Calculated properties

| formula | symmetry | system | functional | average volume per atom [Å3/atom] | experiment |
|---|---|---|---|---|---|
| Ni5 Pd3 | I4/mmm | -1% biaxial strain in the (001) plane | MEAM (force field) | 12.6 | - |
| Mg1 O10 Sr4 Ti3 | I-4m2 | - | PBEsol | 13.0 | - |
| C5 Ta4 Zr1 | C2/m | -1.2% biaxial strain in the (001) plane | PET-OMat-S (machine-learned potential) | 11.3 | - |
| Co3 Ni1 Ru1 Si10 | Cm | +2% uniaxial strain along [010] | PET-OMat-S (machine-learned potential) | 13.5 | - |
| Ge5 Si1 | P3m1 | at 1 GPa | PBE | 23.1 | - |
| ordered ZnS0.6Se0.2Te0.2 | R3m | -1.2% biaxial strain in the (0001) plane | LDA | 20.6 | - |
| AlBN2 | Imm2 | -0.8% uniaxial strain along [010] | PET-MAD-S 1.6+D3(BJ) (machine-learned potential) | 9.8 | - |
| Ge7 Pb1 | P3m1 | - | PBE | 26.1 | - |
| D0a TaNi3 | - | +1.5% uniaxial strain along [001] | SevenNet-0 (machine-learned potential) | 12.4 | unstrained TaNi3 (Pmmn): volume = 12.22 Å³/atom (diffraction) |
| LiNbO3-type MgTiO3 | - | - | PBEsol+U | 10.2 | MgTiO3 (R-3): volume = 10.25 Å³/atom (diffraction) |
| Ni4 Ti1 W1 | C2/m | -1% biaxial strain in the (010) plane | MACE-MPA-0 (machine-learned potential) | 12.4 | - |
| ordered HgS0.5Te0.5 | P3m1 | - | MACE-MPA-0 (machine-learned potential) | 32.2 | - |
| F1 Li1 | - | - | PBEsol | 8.0 | volume = 8.17 Å³/atom (diffraction) |
| Cr1 Mo1 Si2 | P21 | -1.6% biaxial strain in the (001) plane | PBEsol | 12.8 | - |
| Ag | - | - | GFN1-xTB (tight binding) | 18.9 | volume = 17.05 Å³/atom (293 K, diffraction) |
| Fe2 Pb4 Pd2 Tb3 | Immm | - | PBE | 23.0 | - |
| Ga1 La2 O6 Ti1 | P4/mmm | at 5 GPa | SevenNet-0 (machine-learned potential) | 11.9 | - |
| cubic LaAlO3 | Pm-3m | -3% uniaxial strain along [001] | PBE+D3 | 10.8 | unstrained LaAlO3 (Pm-3m): volume = 11.11 Å³/atom (diffraction) |
| alpha-CsSnBr3 | - | +1% biaxial strain in the (110) plane | LDA | 37.7 | - |
| Ir2 Pd1 | I4/mmm | +1.6% biaxial strain in the (001) plane | PBEsol | 14.5 | - |
| Cs2 La1 O8 Ta2 | P4/mmm | -1.6% uniaxial strain along [100] | PBE | 18.0 | - |
| Ag2 Cu7 Ni1 Pt2 | Pmm2 | -1% biaxial strain in the (001) plane | LDA | 12.3 | - |
| Al2 Ga1 P3 | Cc | +1.2% biaxial strain in the (010) plane | PBE | 21.2 | - |
| ordered Si0.5Ge0.25Sn0.25 | Cm | +1% uniaxial strain along [100] | MACE-MPA-0 (machine-learned potential) | 24.3 | - |